First-principles data

* AlGaCO (space group P3m1), superlattice with 3/3 periodicity: r2SCAN (remark: doubtful: it includes the strain energy of another functional's geometry) E_f -0.93 eV/atom
* rutile-type tungsten dioxide: PBE V/N 11.3 Å³/atom [measured: WO2 (P21/c): volume 11.09 Å³/atom (diffraction)]
* Ba-Bi compound Ba2Bi (space group I4/mmm): PET-OMAD-S (machine-learned potential) V/N 43.2 Å³/atom
* ordered In0.5Ga0.5P (space group Pmc2_1), superlattice with 1/1 periodicity: HSE06 calculated band gap 1.68 eV [measured: In0.5Ga0.5P (alloy, F-43m): band gap 1.9 eV (298 K, direct, disordered, lattice-matched to GaAs, spectroscopic ellipsometry)]